Q: What does LAK give for GdMnO3 [Pnma]?
A: The lattice constant a is 5.915 Å, the lattice constant b is 7.506 Å and the lattice constant c is 5.394 Å.
In the lab, GdMnO3 (Pnma) shows a = 5.866, b = 7.431, c = 5.318 Å (diffraction, on the paper's own axes).

Task: estimate the vdW-DF2 result for H4B2O4 [P21/c].
Answer: lattice constant a 7.676 Å, lattice constant b 7.793 Å, lattice constant c 7.050 Å and cell angle β 116.10 degrees

Q: What does optB88-vdW give for dimorphite (As₄S₃)?
A: The lattice constant a is 9.081 Å, the lattice constant b is 8.016 Å and the lattice constant c is 10.301 Å.
In the lab, it shows a = 9.12, b = 7.99, c = 10.1 Å (diffraction, on the paper's own axes).

Q: What does r²SCAN give for LaAu [No. 62]?
A: The lattice constant a is 7.653 Å, the lattice constant b is 4.880 Å and the lattice constant c is 5.924 Å.
As measured, LaAu (Pnma) has a = 7.605 Å (single crystal, 295 K, single-crystal X-ray diffraction, on the paper's own axes).

Task: estimate the SCAN result for ZrS₃ [No. 11].
Answer: lattice constant a 5.180 Å, lattice constant b 3.651 Å, lattice constant c 9.237 Å and cell angle β 97.69 degrees
When it is measured, a = 5.124, b = 3.624, c = 8.98 Å (diffraction, on the paper's own axes).

Task: estimate the GGA-PBEsol result for Ba4Ge3S9Cl2 [P63].
Answer: lattice constant a 9.738 Å and lattice constant c 11.987 Å
Experiment gives it a = 9.82, c = 12.054 Å (hexagonal).

Q: What does BLYP give for paraelectric SbSI [Pnma] (remark: it relaxed far from the starting structure)?
A: The lattice constant a is 12.086 Å, the lattice constant b is 4.291 Å and the lattice constant c is 13.047 Å.
Measurements on it find a = 8.52, b = 4.1, c = 10.13 Å (diffraction, on the paper's own axes).

Q: What does r²SCANh give for double perovskite Ca₂AlNbO₆?
A: The lattice constant a is 5.349 Å, the lattice constant b is 5.412 Å, the lattice constant c is 9.277 Å and the cell angle β is 125.08 degrees.
Measurements on it find a = 5.378, b = 5.415 Å (X-ray powder diffraction, on the paper's own axes).

Q: What does r²SCAN give for cubic Cs₂SnBr₆?
A: The lattice constant a is 10.981 Å.
Experiment gives it a = 10.79 Å (J1_1 (K2PtCl6 type), diffraction).

Q: What does optB88-vdW give for A15 Nb₃Sn?
A: The lattice constant a is 5.312 Å.
Experimentally, it has a = 5.29 Å.

Q: What does r²SCAN give for LaRhO3 [Pnma]?
A: The lattice constant a is 5.766 Å, the lattice constant b is 7.918 Å and the lattice constant c is 5.524 Å.
When LaRhO3 (Pnma) is measured, a = 3.94 Å (perovskite type, on the paper's own axes).

Task: estimate the r²SCAN+rVV10 result for NiAs-type MnAs.
Answer: lattice constant a 3.730 Å and lattice constant c 5.670 Å
Experiment gives it a = 3.71, c = 5.69 Å (NiAs type).

Task: estimate the rVV10 result for KEuSiS₄ [No. 4].
Answer: lattice constant a 6.591 Å, lattice constant b 6.619 Å, lattice constant c 8.535 Å and cell angle β 108.07 degrees

Q: What does revPBE+D3 give for monoclinic KLuW₂O₈?
A: The lattice constant a is 10.712 Å, the lattice constant b is 10.276 Å, the lattice constant c is 7.552 Å and the cell angle β is 130.91 degrees.
Measurements on it find a = 10.576, b = 10.214, c = 7.487 Å (single crystal, single-crystal X-ray diffraction, on the paper's own axes).

Q: What does vdW-DF-cx give for Ti3SiC2 [P63/mmc]?
A: The lattice constant a is 3.052 Å and the lattice constant c is 17.611 Å.
As measured, it has a = 3.068 Å.

Q: What does rev-vdW-DF2 give for TmPO₄ [No. 141]?
A: The lattice constant a is 6.824 Å and the lattice constant c is 5.982 Å.
When TmPO4 (I41/amd) is measured, a = 6.839, c = 5.986 Å (tetragonal).

Q: What does RPBE give for Dy-211 (BaDy₂CuO₅)?
A: The lattice constant a is 12.350 Å, the lattice constant b is 5.752 Å and the lattice constant c is 7.347 Å.
In the lab, it shows a = 12.248, b = 5.66, c = 7.173 Å (diffraction, on the paper's own axes).

Q: What does LAK give for 211 MAX phase Nb₂AlC?
A: The lattice constant a is 3.126 Å and the lattice constant c is 14.034 Å.
In the lab, Nb2AlC (P63/mmc) shows a = 3.107, c = 13.888 Å (polycrystal, aluminium-poor samples).

Task: estimate the r²SCAN+D3 result for BaV₂O₅(SeO₃) [No. 62].
Answer: lattice constant a 13.901 Å, lattice constant b 5.357 Å and lattice constant c 8.941 Å
Experimentally, it has a = 13.929, b = 5.379, c = 8.985 Å (296 K, diffraction, on the paper's own axes).

Q: What does vdW-DF2 give for Tl-2212 (Tl₂Ba₂CaCu₂O₈)?
A: The lattice constant a is 3.961 Å and the lattice constant c is 30.814 Å.
When it is measured, a = 3.85, c = 29.318 Å (Tl2212).

Q: What does r²SCAN give for Cs₂CdSn₃Se₈ [No. 19]?
A: The lattice constant a is 8.052 Å, the lattice constant b is 13.149 Å and the lattice constant c is 18.746 Å.
In the lab, it shows a = 7.934, b = 12.734, c = 18.539 Å (293 K, diffraction, on the paper's own axes).

Q: What does r²SCANh give for LiMgVO₄ [No. 63]?
A: The lattice constant a is 5.610 Å, the lattice constant b is 8.546 Å and the lattice constant c is 6.199 Å.
Experiment gives it a = 5.628, b = 8.612, c = 6.238 Å (293 K, diffraction, on the paper's own axes).

Task: estimate the LAK result for CrP₄ [No. 15].
Answer: lattice constant a 5.255 Å, lattice constant b 11.001 Å, lattice constant c 6.244 Å and cell angle β 113.17 degrees
When it is measured, a = 5.192, b = 10.761, c = 5.77 Å (powder X-ray diffraction, on the paper's own axes).

Q: What does LDA give for Fe₂Ge₃ [No. 116]?
A: The lattice constant a is 5.418 Å and the lattice constant c is 8.777 Å.
In experiments on it, a = 5.599, c = 8.953 Å (single crystal, 298 K, single-crystal X-ray diffraction).

Task: estimate the BEEF-vdW result for gamma′-Ni₃Al [No. 221].
Answer: lattice constant a 3.586 Å
When Ni3Al (Pm-3m) is measured, a = 3.57 Å (property table).

Q: What does B3LYP give for Bi₁₂SiO₂₀ [No. 197]?
A: The lattice constant a is 10.346 Å.
In the lab, Bi12SiO20 (I23) shows a = 10.104 Å (sillenite, single crystal).

Q: What does AM05 give for LuCo3B2 [P6/mmm]?
A: The lattice constant a is 4.875 Å and the lattice constant c is 2.992 Å.
In the lab, LuCo3B2 (P6/mmm) shows a = 4.959, c = 3.035 Å (298 K).

Task: estimate the PBE0 result for Sr₂(VO)₃(SeO₃)₅ [No. 62].
Answer: lattice constant a 17.069 Å, lattice constant b 10.679 Å and lattice constant c 9.094 Å
In experiments on it, a = 16.921, b = 10.644, c = 9.059 Å (293 K, diffraction, on the paper's own axes).

Q: What does r²SCAN+rVV10 give for Ba(N3)2 [P21/m]?
A: The lattice constant a is 5.418 Å, the lattice constant b is 4.350 Å, the lattice constant c is 9.554 Å and the cell angle β is 99.38 degrees.
In experiments on Ba(N3)2 (P21/m), a = 5.448, b = 4.399, c = 9.613 Å (single crystal, single-crystal X-ray diffraction, on the paper's own axes).

Task: estimate the r²SCAN+rVV10 result for MoSi2-type OsAl₂.
Answer: lattice constant a 3.151 Å and lattice constant c 8.297 Å
In the lab, OsAl2 (I4/mmm) shows a = 3.162, c = 8.302 Å.

Task: estimate the SCAN result for Na₂O₂ [No. 189].
Answer: lattice constant a 6.122 Å and lattice constant c 4.405 Å
In experiments on it, a = 6.22, c = 4.47 Å (hexagonal).

Q: What does PBE0 give for CoTiO₃ [No. 148]?
A: The lattice constant a is 5.057 Å and the lattice constant c is 13.895 Å.
When CoTiO3 (R-3) is measured, a = 5.065, c = 13.92 Å (ilmenite).